Simulation summary

brookite (TiO2), (010) slab, 9.2 Å film by DFT-PBEsol => surface energy per unit area 1.02 J/m²; vs experimental value: TiO2 (brookite, Pbca): mean surface energy 1 J/m² (calorimetry)
Cs3RbPt2Cl12 (space group P-4m2, no. 115) by DFT-PBE (remark: doubtful) => direction-averaged hole mass mh (harmonic mean) 3.636 m0
rock-salt ZrN(001) surface (space group Fm-3m, no. 225), 18.2 Å film by DFT-PBEsol => E_vac − EF 2.34 eV; vs experimental value: ZrN (Fm-3m): work function 3.9 eV
Ca2PtZn(010) surface (space group Amm2, no. 38), 4.2 Å film by DFT-PBEsol => calculated band-gap energy 0.00 eV
As2Te3, S incorporated on the As sublattice (S_As) (3-fold site) in a sheet, 25% S by optB86b-vdW => calculated highest occupied to lowest unoccupied eigenvalue gap 0.000 eV
Ge3Sn2SiN8 (space group Pm, no. 6) by DFT-PBEsol => average distance d_avg from Si to the 4 nearest atoms 1.797 Å, average distance d_avg from Sn to the 4 nearest atoms 2.007 Å
HfTiS4 (space group P-3m1) by r²SCAN+D3(BJ) => average volume per atom 20.8 Å³/atom
NbSSe (space group P-3m1, no. 164), 2D sheet, 3 layers by PBE+D3(BJ) (remark: doubtful) => E_vac − EF 5.87 eV
Mg2CdZnS4 (space group R3m, no. 160), neutral vacancy on the S sublattice (V_S) (next to 3 Mg and 1 Zn), 32-atom cell, from the pure elements by MACE-MPA-0 (machine-learned potential) => formation enthalpy 4.13 eV
GaAl2As3(100) surface (space group I-4m2, no. 119), 10.1 Å film by DFT-PBEsol => CBM depth below vacuum 4.54 eV
Pd5CdAs (space group P4/mmm, no. 123), Pb incorporated on the As sublattice (Pb_As), 1 in 4 by DFT (LDA) (remark: doubtful) => density of states N(E) averaged over approximately EF ± 0.4 eV 0.408 states/eV per atom
WC-type NbN(11-20) surface, 7.4 Å film by DFT-PBE => avg. NN distance rNN 2.148 Å, separation of the film's two opposite outermost atomic planes 5.730 Å, shortest interatomic contact 2.056 Å
HfTaN2 (space group P-6m2), (11-20) surface, 6.1 Å film by DFT-PBE => density of states N(E) averaged over approximately EF ± 0.2 eV 0.433 states/eV per atom
GaAlO3 (space group R-3), (0001) surface, 17.7 Å film by HSE06@PBE => calculated lowest direct band-gap energy E_dir 5.601 eV; vs experimental value: GaAlO3 (alloy, R-3c): band gap 6.45 eV (film, XPS energy-loss onset)
ordered NiGe0.125Si0.875 (space group Cm, no. 8), Ag incorporated on the Ni sublattice (Ag_Ni) (site 4 of 6), 12.5% Ag by DFT-PBEsol => density of states N(E) averaged over approximately EF ± 0.4 eV 0.317 states/eV per atom
cubic CaTiO3 (space group Pm-3m), neutral Ti-on-Ca antisite, 40-atom cell by PBE0+D3(BJ) (remark: doubtful) => calculated widest band gap in the vicinity of the Fermi level 2.099 eV, net spin magnetisation per cell 2 μ_B; vs experimental value: undoped CaTiO3 (perovskite, Pnma): band gap 3.49 eV (commercial sample)
Ru5Pt3 (space group C2, no. 5), Au incorporated on the Pt sublattice (Au_Pt) (site 1 of 2), 8.33% Au by DFT-PBEsol => lattice constant a 9.159 Å, lattice parameter b 4.714 Å, c lattice constant 5.453 Å, ⟨d⟩ from the doped site to its 12 NNs 2.749 Å, ΔV_atom/V_atom 0.397 %
InAlPAs (space group R3m, no. 160), neutral vacancy on the As sublattice (V_As) (next to 3 Al and 1 In), 32-atom cell, from the pure elements by DFT-PBE => formation enthalpy 3.51 eV
Ca2N(11-20) surface (space group R-3m, no. 166), 5.3 Å film by WC => E_vac − EF 1.28 eV; vs experimental value: Ca2N (R-3m): work function 2.6 eV (photoemission)
TaNbW2Mo2(010) surface (space group Amm2, no. 38), 6.8 Å film by DFT-PBE => E_vac − EF 4.77 eV
MnSi2 (space group I4/mcm), (101) surface, 7.2 Å film by DFT-r2SCAN (remark: doubtful) => E_vac − EF 4.72 eV
Cd2AsBr (space group R3m), sheet, 2 layers by LAK (remark: doubtful) => E_vac − EF 4.55 eV
L21 NbNi2Al(110) surface, 6.3 Å film by DFT-r2SCAN => density of states N(E) averaged over approximately EF ± 0.2 eV 0.877 states/eV per atom
Al5P3As2 (space group R3m), (11-20) surface, 5.9 Å film by HSEsol (remark: doubtful: the step to a band edge, which was taken from another method's bands, may not hold here) => CBM depth below vacuum 5.05 eV